cubic intermetallic TaNi$_{2}$Ga (Fm-3m); DFT (LDA); average volume per atom: 12.5 A^3/atom; vs expt.: volume = 13.05 Å³/atom (diffraction)
cubic barium (Im-3m), -1.5% biaxial strain in the (001) plane; r2SCAN+D3(BJ)-ATM; average volume per atom: 62.3 A^3/atom; vs expt.: unstrained Ba (Im-3m): volume = 62.50 Å³/atom (5 K, diffraction)
Ta3W (Pm-3n); BLYP; average volume per atom: 18.5 A^3/atom
filled β-cristobalite-type CsN$_{2}$Ta; DFT-HSE06; average volume per atom: 21.9 A^3/atom
tetragonal beryllium sulfide (P4$_{2}$/mnm), +3% biaxial strain in the (001) plane; PET-MAD-S 1.6 (machine-learned potential); average volume per atom: 15.7 A^3/atom
15R-silicon carbide, +1.6% uniaxial strain along [11-20]; DFT-HSE06; average volume per atom: 10.4 A^3/atom; vs expt.: unstrained SiC (P3m1): volume = 10.35 Å³/atom (diffraction)
tetragonal barium silver sulfide BaAg$_{2}$S$_{2}$ (I4$_{1}$/amd); DFT-r2SCAN; average volume per atom: 26.8 A^3/atom; vs expt.: BaAg2S2 (P-3m1): volume = 23.97 Å³/atom (diffraction)
monoclinic selenium dioxide (C2/c); optB88-vdW (remark: doubtful: it relaxed to a cell whose proportions differ from the given one's by over 8%); average volume per atom: 15.5 A^3/atom; vs expt.: SeO2 (P42/mbc): volume = 14.65 Å³/atom (173 K, diffraction)
orthorhombic barium copper nickel germanide Ba$_{2}$CuNiGe$_{6}$ (Amm2), at 2 GPa; DFT-r2SCAN; average volume per atom: 20.2 A^3/atom
fergusonite lutetium niobate, +2% biaxial strain in the (001) plane; DFT-HSE06; average volume per atom: 12.1 A^3/atom
In5N2PAs2 (R3m); PET-OMAD-S (machine-learned potential); average volume per atom: 22.1 A^3/atom
tetragonal intermetallic MgScTi (I4mm); LAK; average volume per atom: 21.7 A^3/atom
monoclinic ordered Hf$_{0.5}$Ti$_{0.5}$GeO$_{4}$ (Cm); HSE03; average volume per atom: 11.5 A^3/atom
monoclinic Ag$_{2}$AsBiO$_{6}$ (C2), +2.4% uniaxial strain along [100]; optPBE-vdW; average volume per atom: 14.4 A^3/atom
monoclinic O$_{9}$Si$_{4}$Sn (C2); r2SCAN+rVV10; average volume per atom: 11.0 A^3/atom
rhombohedral intermetallic MgSn$_{2}$ (R-3m); DFT (LDA); average volume per atom: 26.2 A^3/atom
rhombohedral C$_{2}$O$_{6}$SrZn (R-3); BLYP; average volume per atom: 12.5 A^3/atom
tetragonal Cl$_{2}$MnO$_{2}$Sr$_{2}$ (I4/mmm); rVV10; average volume per atom: 18.4 A^3/atom
Al2BP3 (I-4m2); DFT-r2SCAN; average volume per atom: 17.4 A^3/atom
tetragonal CaGeN (P4/nmm); HISS; average volume per atom: 15.7 A^3/atom
trigonal ordered Mg$_{0.125}$Zn$_{0.875}$O (P3m1); SevenNet-l3i5 (machine-learned potential); average volume per atom: 12.4 A^3/atom
hexagonal intermetallic AuCu (P-6m2); SCAN; average volume per atom: 14.5 A^3/atom; vs expt.: AuCu (P4/mmm): volume = 14.39 Å³/atom (diffraction)
rhombohedral COZr$_{2}$ (R-3m); DFT (LDA); average volume per atom: 12.1 A^3/atom
tetragonal CdS$_{2}$SeZn$_{2}$ (I-4m2), at 1 GPa; DFT-r2SCAN; average volume per atom: 22.2 A^3/atom
Li2ClI (I-42d); DFT-PBEsol; average volume per atom: 25.4 A^3/atom
TeAsF (P3m1); DFT (LDA); average volume per atom: 19.7 A^3/atom
CsKS (P42/mmc); DFT-HSE06; average volume per atom: 40.5 A^3/atom
orthorhombic lanthanum yttrium oxide, +1.2% biaxial strain in the (001) plane; DFT-PBEsol; average volume per atom: 15.1 A^3/atom
rhombohedral ordered PbZr$_{0.5}$Hf$_{0.5}$O$_{3}$ (R3m); r2SCAN-L; average volume per atom: 14.5 A^3/atom
cubic lithium thiophosphate (P-43m); DFT-PBEsol; average volume per atom: 26.3 A^3/atom
orthorhombic arsenic trioxide (Pnma); r2SCAN+D3(BJ); average volume per atom: 14.0 A^3/atom; vs expt.: As2O3 (P21/c): volume = 15.74 Å³/atom (diffraction)
tetragonal calcium magnesium hydride CaMg$_{2}$H$_{6}$ (P4/mmm); DFT-r2SCAN; average volume per atom: 11.7 A^3/atom